Simulation summary

Within AM05, tetragonal MgNi2Al (space group P4/mmm, #123) (remark: without LO-TO splitting) is found to have a highest zone-center phonon of 330 cm-1.
Within SCAN0, trigonal AlBP2 (space group P3m1, #156) (+1% [11-20] uniaxial strain) is found to have a calculated band gap of 2.00 eV.
GeO2 (space group Pa-3) was studied in HISS, where its volume equals 8.4 Å³/atom. In the lab, GeO2 (P42/mnm) shows a volume of 9.26 Å³/atom (diffraction).
Within SevenNet-0 (machine-learned potential), cubic ScCu4Au (space group F-43m, #216) (constrained to the ScNi4Au lattice) is found to have a lowest optical phonon at the zone centre (negative if imaginary) of 75.99 cm⁻¹.
Li3In (space group Fm-3m) (at 3 GPa) was studied in AM05, where its volume equals 16.5 Å³/atom.
cubic FrRbTiCl6 (space group F-43m, #216) was studied in HSE06, where its bulk modulus equals 9 GPa.
orthorhombic Ga4P2AsSb (space group Pmm2, #25) was studied in PBEsol, where its transverse speed of sound in a polycrystal equals 2.971 km/s and its elastic Debye temperature equals 346.7 K.
K2HgSiSSe3 (space group Cm) was studied in HSE06, where its lowest optical phonon at the zone centre (negative if imaginary) equals 38.01 cm⁻¹.
Within PBEsol, tetragonal CoNiAl2 (space group P4/mmm, #123) is found to have a formation energy of -0.63 eV/atom.
Within PBEsol, geikielite (MgTiO3) (space group R-3) (-1.2% uniaxial strain along [1-100]) is found to have a volume of 10.2 Å³/atom. Experiment gives unstrained MgTiO3 (R-3) a volume of 10.25 Å³/atom (diffraction).
Within PBE0, rhombohedral zirconium disulfide (space group R-3m, #166) is found to have a calculated band gap of 2.27 eV. As measured, ZrS2 (P-3m1) has a band gap of 1.82 eV.
Within PBEsol, orthorhombic Ca4Cu4As2BiSb (space group Imm2, #44) is found to have a formation energy of -0.67 eV/atom.
Within vdW-DF2, hexagonal LaPtAs (space group P-6m2, #187) (remark: without LO-TO splitting) is found to have a highest zone-center phonon of 150 cm-1.
Within HSE06, W2GeC (space group P63/mmc) is found to have a density of states within about 0.2 eV of the Fermi level of 0.368 states/eV per atom, a shear modulus (Hill average) of 91.02 GPa, a Young's modulus (Hill average) of 244.8 GPa, an elastic constant C11 of 354.6 GPa, an elastic constant C12 of 185.6 GPa and an elastic constant C13 of 231.4 GPa.
tetragonal FePt2Ni (space group P4/mmm, #123) was studied in PBEsol, where its magnetic moment equals 1.17 μB/atom.
rhombohedral niobium disulfide (space group R-3m, #166) was studied in HSE06+D3(BJ), where its density of states within about 0.2 eV of the Fermi level equals 0.456 states/eV per atom and its mean Fermi velocity equals 5.660 10⁵ m/s.
CaY3 (space group P-6m2) was studied in PBEsol, where its volume equals 33.0 Å³/atom.
orthorhombic FeC4O4 (space group Ibam, #72) (constrained to the RuC4O4 lattice) was studied in r2SCAN+rVV10 (remark: without LO-TO splitting), where its highest zone-center phonon equals 2170 cm-1.
Within TASK, Mg4SnSe2Te3 (space group R3m) is found to have a hole mass (harmonic mean over directions) of 0.613 m_e.
Within PBEsol, tetragonal Ba3PdO4 (space group I4/mmm, #139) is found to have a shear modulus (Hill average) of 32.97 GPa, a Young's modulus (Hill average) of 88.17 GPa, an elastic constant C11 of 206.5 GPa, an elastic constant C12 of 117.8 GPa and an elastic constant C13 of 31.16 GPa.
orthorhombic Sr4SSe3 (space group Pmmm, #47) was studied in PBEsol, where its lowest optical phonon at the zone centre (negative if imaginary) equals 69.36 cm⁻¹, its mean electronic relative permittivity equals 5.260, its mean lattice thermal conductivity at 300 K equals 7.944 W/(m K), its mean lattice thermal conductivity at 300 K with a single isotope of each element equals 8.133 W/(m K) and its long-wavelength refractive index (mean over directions) equals 2.294.
tetragonal KRb2VO4 (space group I-42m, #121) (at 2.5 GPa) was studied in HSE06, where its calculated band gap equals 5.32 eV.
VNi2 (space group Cmcm) was studied in r²SCAN, where its magnetic moment equals 0.22 μB/atom.
Within r²SCAN, orthorhombic Ni5Al3 (space group Cmmm, #65) (biaxially strained by +1% in the (100) plane) is found to have a volume of 11.4 Å³/atom.
Within v2-sregTM, kotulskite (palladium monotelluride) (space group P63/mmc, #194) (-1.5% [0001] uniaxial strain) is found to have a density of states within about 0.2 eV of the Fermi level of 0.526 states/eV per atom and a mean Fermi velocity of 5.682 10⁵ m/s.
trigonal BaTiP2O8 (space group P-3m1, #164) was studied in PBEsol, where its calculated smallest direct gap equals 2.474 eV.
Within r2SCAN+rVV10, monoclinic Ca2PbBr6 (space group C2/m, #12) (remark: without LO-TO splitting) is found to have a highest zone-center phonon of 231 cm-1.
Within PET-OMat-S (machine-learned potential), orthorhombic Mg4Mn4Sn2SiGe (space group Imm2, #44) is found to have a formation energy of -0.10 eV/atom.
Within MS0, trigonal SrMn2P2 (space group P-3m1, #164) is found to have a largest spin moment on one atom of 3.099 μB.
Within PET-MAD-S 1.6 (machine-learned potential), rhombohedral FrLuSe2 (space group R-3m, #166) is found to have a bulk modulus of 34 GPa.
monoclinic Be2Mg2Se3S (space group Cm, #8) was studied in r²SCAN, where its density equals 3.390 g/cm³, its mean distance to the nearest neighbour equals 2.286 Å, its lattice constant a equals 12.84 Å, its lattice constant b equals 3.811 Å, its lattice constant c equals 6.815 Å and its β of the conventional cell equals 99.50 °.
trigonal Ge3Si2C (space group P3m1, #156) was studied in r²SCAN, where its density of states within about 0.2 eV of the Fermi level equals 0.061 states/eV per atom.